DFT results

TiC in P63/mmc, no. 194 | MACE-MPA-0 (machine-learned potential) | bulk modulus B0 177 GPa; vs expt.: TiC (Fm-3m): bulk modulus = 241 GPa (single crystal, 298 K)
AlVHfC in P-6m2, no. 187, P3m1 ordering, 0% unlike pairs | LDA (VWN) | density of electronic states g(E) within roughly 0.4 eV on either side of the Fermi level 0.510 states/eV per atom
CrSrGeO5 in C2/c, no. 15 | r2SCAN meta-GGA | magnetic moment per atom 0.2 μB per atom
TiSe2, sheet | MS2 | calculated E_gap 0.7 eV
AgMo in Pm-3m, no. 221 | r2SCAN meta-GGA (remark: doubtful: it includes the strain energy of another functional's geometry) | ΔE relative to Cmmm 504.1 meV atom⁻¹
PtPd3Se4S4 in P-1, no. 2, (001)-plane biaxial strain: +1.5% | DFT (PBEsol) | maximum distance from S to its first-shell neighbors 2.393 Å | lattice strain perpendicular to the (001) planes -4.521 %
Al2ScN3 in P3m1, no. 156, +2% biaxial strain in (0001), no Poisson relaxation | DFT (PBEsol) | static dielectric constant κ 11
Ca2ZnGe in Fmmm | DFT (PBE) | ρ 3.812 g/cm³ | mean NN distance 2.965 Å | lattice parameter a 8.006 Å | b 9.742 Å | lattice constant c 9.748 Å | mean Zn-site bond distance (CN = 10) 3.125 Å
Ba2MnHgS4 in P4/mmm, +4.5% shear strain between [100] and [001] | DFT (PBE) | density of electronic states g(E) within roughly 0.2 eV on either side of the Fermi level 0.241 states/eV per atom | degree of spin polarisation around EF -71.45 % | maximum spin magnetic moment on a single atom 3.657 Bohr magnetons | E_strained − E_unstrained 0.615 meV atom⁻¹ | shear component of the stress tensor 0.151 GPa
Pb3SnS4 in Pm-3m, no. 221 | DFT-LDA | atomic volume 24 Å^3/atom
VTaC in P3m1, no. 156 | r2SCAN meta-GGA | density of electronic states g(E) within roughly 0.2 eV on either side of the Fermi level 0.321 states/eV per atom | average band velocity magnitude at EF 2.941 10⁵ m/s
AlGa2N3 in Imm2, no. 44, uniaxial strain ε = +1% along [010] | PET-OMat-S (machine-learned potential) | E_strained − E_unstrained 1.081 meV atom⁻¹ | stress along the uniaxial loading direction (positive for tension) 2.948 GPa
GaAlNd2O6 in R-3, no. 148, (0001)-plane biaxial strain: +1.5% | DFT (PBEsol) | magnetic moment per atom 0.6 μB per atom
Cs2PNO6 in Pm, no. 6, (100)-plane biaxial strain: +1% | PET-MAD-S 1.6 (machine-learned potential) (remark: doubtful: it relaxed to a cell whose proportions differ from the given one's by over 8%) | atomic volume 22 Å^3/atom
GeSiCSn in P3m1, no. 156, under 12 GPa pressure | DFT (PBEsol) | (V − V0)/V0 -11.32 %
SnPtS2Te2, sheet | DFT (PBE) | mean NN distance 2.565 Å | thickness excluding van der Waals radii 3.099 Å | lattice parameter a 3.856 Å | b 6.625 Å | mean Sn-site bond distance (CN = 6) 2.772 Å
O3-ScNaO2 | mBJ | calculated min. direct gap 5.946 eV
Ba3BAsO3 in P63/mmc | MACE-MPA-0 (machine-learned potential) | E_f -2.4 eV atom⁻¹
Ti2Zr3Ge3 in P63/mcm, no. 193 | DFT (PBEsol) | E_f -0.9 eV atom⁻¹
delafossite InCuO2, (0001)-plane biaxial strain: -3% | DFT (PBEsol) | lattice parameter a 3.211 Å | lattice constant c 17.64 Å | ρ 6.651 g/cm³ | mean NN distance 1.912 Å | smallest first-neighbour distance of indium 2.162 Å | maximum distance from In to its first-shell neighbors 2.162 Å; vs expt.: unstrained InCuO2 (R-3m): a = 3.292, c = 17.388 Å (diffraction)
FePt2Co in I-4m2, no. 119 | EAM (force field) | bulk modulus B0 230 GPa
AlSr2SbO6 in Fm-3m, no. 225, uniaxial strain ε = +1.5% along [110] | PBE+D4 | atomic volume 12 Å^3/atom
InScY6N8 in P2/m, no. 10, (001)-plane biaxial strain: -0.5% | PBE+rVV10L | electron effective mass 0.23 m_e
pyrochlore Ta2Cd2O7, uniaxial strain ε = +1% along [110] | MACE-MPA-0 (machine-learned potential) | atomic volume 13 Å^3/atom; vs expt.: unstrained Ta2Cd2O7 (Fd-3m): volume = 12.71 Å³/atom (diffraction)
AlB6N4As3 in Cm, no. 8 | PET-MAD-S 1.6 (machine-learned potential) (remark: doubtful: it relaxed to a cell whose proportions differ from the given one's by over 8%) | atomic volume 10 Å^3/atom
SnFe3 in Pm-3m, no. 221 | LDA (VWN) | density of electronic states g(E) within roughly 0.2 eV on either side of the Fermi level 0.907 states/eV per atom | average band velocity magnitude at EF 2.168 10⁵ m/s | degree of spin polarisation around EF -68.13 % | maximum spin magnetic moment on a single atom 2.153 Bohr magnetons; vs expt.: SnFe3 (D0_19, P63/mmc): ordered moment = 2.27 μB (for Fe, 77 K)
In3N2Sb in I-4m2, no. 119 | DFT (PBEsol) | elastic stiffness coefficient c33 95.51 GPa | elastic stiffness coefficient c44 2.92 GPa | Voigt-Reuss-Hill Poisson ratio ν_VRH 0.459 | polycrystalline longitudinal sound velocity 3.747 km/s | transverse acoustic velocity vT in polycrystalline form 1.028 km/s | ΘD (elastic) 127.1 K
Sc4Bi2SeTe8 in Cm, no. 8 | PBE+D3(BJ) | E_f -0.9 eV atom⁻¹
Sc2InAlO6 in R3 | DFT (PBE) | electron effective mass 0.49 m_e
AlB3N4 in Imm2, no. 44, under 4 GPa pressure | r2SCAN+rVV10 | atomic volume 9 Å^3/atom
La2Pd2Bi in P4/mbm | PET-MAD-S 1.6 (machine-learned potential) (remark: without LO-TO splitting) | highest-frequency Γ mode without LO–TO splitting 147 1/cm
HfAl2PbO6 in I-42m, no. 121 | DFT (PBE) | directionally averaged hole effective mass (harmonic mean) 0.754 m_e